DFT results

hexagonal FeSe, (0001)-plane biaxial strain: +1.5% / PBE / volume: 16.3 Å³ per atom; vs measured: unstrained FeSe (P63/mmc): volume 17.06 Å³/atom (diffraction)
SrO2 (I4/mmm, no. 139), at 4 gigapascals / rev-vdW-DF2 / volume: 13.5 Å³ per atom; vs measured: SrO2 (I4/mmm) at ambient pressure: volume 13.76 Å³/atom (diffraction)
Mn6Mg2CN (P4/mmm, no. 123) / PBE / density of states within about 0.2 eV of the Fermi level: 0.982 states/eV per atom / spin polarisation near the Fermi level: -30.35 % / largest spin moment on one atom: 1.812 μB
TaMoS2Te2 (P3m1), at 2 GPa / PBE+D3(BJ) / volume: 20.4 Å³ per atom
MgTi2O5 (Cmc21, no. 36) / MACE-MPA-0 (machine-learned potential) / energy relative to the Cmcm structure: 18.03 meV/atom
AuRuV2O7 (C2, no. 5) / optB88-vdW / magnetic moment: 0.09 μB per atom
Cs2BiAsO4 (C2) / HSE06 / computed smallest direct gap: 3.419 eV
anatase HfO2 / PBE / computed band gap: 4.44 eV; vs measured: HfO2 (phase not stated): band gap 6.0 eV (gate dielectric)
CdZnSSe (Pmm2, no. 25), (001)-plane biaxial strain: +1.6% / HSE06@PBE / computed smallest direct gap: 1.767 eV; vs measured: Cd0.5Zn0.5S0.5Se0.5 (wurtzite, P63mc): band gap 2.45 eV (film, 300 K, optical transmission)
LiFeP (P4/nmm, no. 129), uniaxial [001] strain of +3% / r2SCAN / mean transverse strain: -0.444 %
SnGe3Si2N8 (Pm), -1% uniaxial strain along [100] / HSE06@PBE / computed band gap: 3.59 eV
Al4P2AsSb (Pmm2, no. 25), (010)-plane biaxial strain: -3% / GFN1-xTB (tight binding) / energy relative to the unstrained cell: 16.17 meV/atom / mean in-plane stress, positive in tension: -3.883 GPa
rutile NiF2 / r2SCAN (remark: not the ground state) / largest spin moment on one atom: 1.724 μB; vs measured: ordered moment 2 μB (tetragonal, for Ni, 23 K)
Mg6S5Se (P3m1, no. 156), (10-10) plane strained biaxially by +2%, remaining dimensions unchanged / PBEsol / computed band gap: 2.41 eV
ScB7N8 (Cmm2) / PBE+D3(BJ) / density: 2.563 g/cm³ / mean distance to the nearest neighbour: 1.483 Å / lattice constant a: 5.316 Å / lattice constant b: 12.50 Å / lattice constant c: 4.537 Å / mean distance from the Sc site to its 3 nearest neighbours: 1.850 Å
Ag5CuSn2 (Pmm2, no. 25), (001)-plane biaxial strain: -3% / PBEsol / volume: 17.2 Å³ per atom
Pb2P2S7 (C2, no. 5), uniaxial [001] strain of -1% / mBJ (remark: doubtful) / electron effective mass: 0.82 electron masses
Hf4Zr2C3N3 (Cm) / PBE / volume: 12.3 Å³ per atom
La2CoAlO6 (P4/mmm), at 4 GPa / PET-OMat-S (machine-learned potential) / volume: 10.8 Å³ per atom
TaZr2N3 (I4/mmm), +4.5% uniaxial strain along [100] / LDA / density of states within about 0.2 eV of the Fermi level: 0.390 states/eV per atom
ScIn2Sb2As (P-6m2, no. 187) / r2SCAN+D3(BJ) / density: 4.854 g/cm³ / mean distance to the nearest neighbour: 2.712 Å / lattice constant a: 4.615 Å / lattice constant c: 11.00 Å / mean distance from the Sb site to its 4 nearest neighbours: 2.963 Å
InGaAsSb (Pmm2), -2.4% biaxial strain in the (100) plane / PET-MAD-S 1.6 (machine-learned potential) / volume: 27.7 Å³ per atom
NbVO4 (I41md, no. 109), uniaxial [001] strain of -4.5% / PET-OMat-S (machine-learned potential) / energy relative to the unstrained cell: 20.74 meV/atom / uniaxial stress, positive in tension: -12.38 GPa
zincblende HgTe / CHGNet 0.3.0 (machine-learned potential) / shear modulus (Hill average): 0.43 GPa / Young's modulus (Hill average): 1.29 GPa / elastic constant C11: 25.75 GPa / elastic constant C12: 24.86 GPa / elastic constant C44: 0.43 GPa / Poisson's ratio (Hill average): 0.491; vs measured: shear modulus 14.6 GPa (290 K, Hill average from single-crystal stiffnesses), Young's modulus 39.4 GPa (290 K, Hill average from single-crystal stiffnesses), C11 54.8 GPa (zincblende, 290 K), C12 36.76 GPa (single crystal, 290 K, ultrasonic), C44 20.4 GPa (single crystal, 290 K), Poisson's ratio 0.344 (isotropic average of measured elastic constants)
HgZn3S4 (P3m1, no. 156) / PET-OMat-S+D3(BJ) (machine-learned potential) / lowest optical phonon at the zone centre (negative if imaginary): 31.05 cm⁻¹
NaLaAu4O8 (I-4, no. 82) / MACE-MPA-0+D3(BJ) (machine-learned potential) / volume: 13.7 Å³ per atom
InVTe4 (P-6m2, no. 187), ferromagnetic configuration / PBE+D3(BJ) / formation energy: -0.07 eV per atom
TiSn3O8 (Immm) / PBE / electron effective mass: 0.32 electron masses
Y2Sc3N5 (R-3m, no. 166) / PBEsol (remark: without LO-TO splitting) / highest zone-center phonon: 603 cm⁻¹
CaMgGe (F-43m, no. 216) / r2SCAN / hole mass (harmonic mean over directions): 0.964 m_e / shear modulus (Hill average): 31.62 GPa / Young's modulus (Hill average): 76.93 GPa / elastic constant C11: 103.6 GPa / elastic constant C12: 16.08 GPa
In3AlP4 (R3m, no. 160) / PBEsol / density: 4.269 g/cm³ / mean distance to the nearest neighbour: 2.472 Å / lattice constant a: 4.083 Å / lattice constant c: 40.04 Å / mean distance from the Al site to its 4 nearest neighbours: 2.429 Å
Ba4CaZr5O15 (Cmmm, no. 65), uniaxial [001] strain of -1% / PBE / lattice constant a: 5.972 Å / lattice constant b: 29.79 Å / lattice constant c: 4.167 Å / density: 5.759 g/cm³ / mean distance to the nearest neighbour: 2.263 Å / shortest distance from Ba to its first shell of neighbours: 2.944 Å